{"compound": "Pd2GeO6", "space_group": "C2/m", "method": "LDA+U", "atomic volume [Å^3/atom]": 10.7}
{"compound": "B2PSb", "space_group": "R3m", "method": "HSE", "calculated band gap [eV]": 0.95}
{"compound": "HfCoNiSi2", "space_group": "I-4m2", "method": "r²SCAN", "atomic volume [Å^3/atom]": 13.3}
{"compound": "RbMgP", "space_group": "P4/nmm", "method": "HSE", "calculated band gap [eV]": 2.31}
{"compound": "TaZrN2", "space_group": "P-62m", "system": "on the lattice of TaNbN2", "method": "r²SCAN", "density of states within about 0.4 eV of the Fermi energy [states/eV per atom]": 0.454}
{"compound": "CaB2HfO6", "space_group": "R-3c", "method": "HSE", "calculated band gap [eV]": 7.01}
{"compound": "ZnP2", "space_group": "P63/mmc", "method": "HSE", "incompressibility [GPa]": 82, "experiment": "ZnP2 (P43212): bulk modulus = 62.91 GPa (listed as experimental)"}
{"compound": "FePt2Ni", "space_group": "P4/mmm", "method": "r²SCAN", "remark": "without LO-TO splitting", "highest-frequency Γ mode without LO–TO splitting [cm-1]": 230}
{"compound": "InSbS3", "space_group": "Cmc21", "system": "+2.4% uniaxial strain along [010], other dimensions held", "method": "rVV10", "strain-induced change in total energy [meV/atom]": 1.746, "uniaxial stress (tension positive) [GPa]": 0.876}
{"compound": "ZnHgSe2", "space_group": "Cm", "method": "GGA-PBEsol", "calculated band gap [eV]": 0.00}
{"compound": "MgCd2Nd", "space_group": "Fm-3m", "method": "r²SCAN-L", "formation energy per atom [eV atom⁻¹]": -0.40}
{"compound": "CuAg3", "space_group": "P-6m2", "method": "EAM (force field)", "G_VRH [GPa]": 32.46, "Young's modulus E in the Hill approximation [GPa]": 88.62, "c11 [GPa]": 163.3, "c12 [GPa]": 98.68, "c13 [GPa]": 74.47, "c33 [GPa]": 165.2}
{"compound": "HgP2", "space_group": "Pna21", "system": "+1.5% uniaxial strain along [001], other dimensions held", "method": "r²SCAN", "remark": "without LO-TO splitting", "highest-frequency Γ mode without LO–TO splitting [cm-1]": 456}
{"compound": "Ti4Si3GeS4", "space_group": "I-42m", "method": "LDA", "density of states within about 0.4 eV of the Fermi energy [states/eV per atom]": 0.264}
{"compound": "Au2GeSb", "space_group": "R3m", "method": "WC", "density of states within about 0.2 eV of the Fermi energy [states/eV per atom]": 0.447, "average Fermi velocity [10⁵ m/s]": 8.789}
{"compound": "Sc2GeTe", "space_group": "R-3m", "method": "GGA-PBEsol", "atomic volume [Å^3/atom]": 22.4}